[SOGGA11] Mg3BN3 in P4/mmm, under biaxial strain of +0.75% in the (100) plane: volume = 10.8 A^3/atom; vs lab value: unstrained Mg3BN3 (P63/mmc): volume 12.46 Å³/atom (diffraction)
[SOGGA] ScP in P-6m2: N(E) within ~0.2 eV of E_F = 0.171 states/eV per atom, ⟨v_F⟩ = 4.240 10⁵ m/s, ΔE relative to the NiAs-type structure = 201.2 meV per atom
[rVV10] C14H12F4I2N2 in P21/c (remark: doubtful): average electron effective mass = 2.42 mₑ
[hybrid DFT (HSE06)] Rb2TeO2F4 in I4/m, -0.75% uniaxial deformation along [100]: volume = 20.0 A^3/atom
[hybrid DFT (HSE06)] Li2SnGeS4 in Cm, under biaxial strain of -1.5% in the (100) plane: volume = 21.2 A^3/atom
[DFT (r2SCAN)] TiPt3Al5 in Imm2, +2% uniaxial strain along [100]: a = 4.302 Å, unit-cell parameter b = 12.42 Å, cell length c = 5.917 Å, theoretical density = 8.069 g/cc, nearest-neighbor distance averaged over all atoms = 2.558 Å, shortest Ti–X distance (X in the first shell) = 2.559 Å
[DFT-PBEsol] LiAgC2 in P-6m2: directional harmonic mean hole mass ⟨1/m_h*⟩⁻¹ = 1.294 mₑ
[DFT-PBEsol] Co3Zn2B2 in Cmmm, treated as non-magnetic: a = 2.941 Å, unit-cell parameter b = 16.54 Å, cell length c = 2.742 Å, theoretical density = 8.195 g/cc, nearest-neighbor distance averaged over all atoms = 2.088 Å